We ran PBE+D3 on AlB2-type MnB2 (space group P6/mmm) and found that its volume is 7 Å³ per atom. Experimentally, MnB2 (P6/mmm) has a volume of 7.92 Å³/atom (diffraction).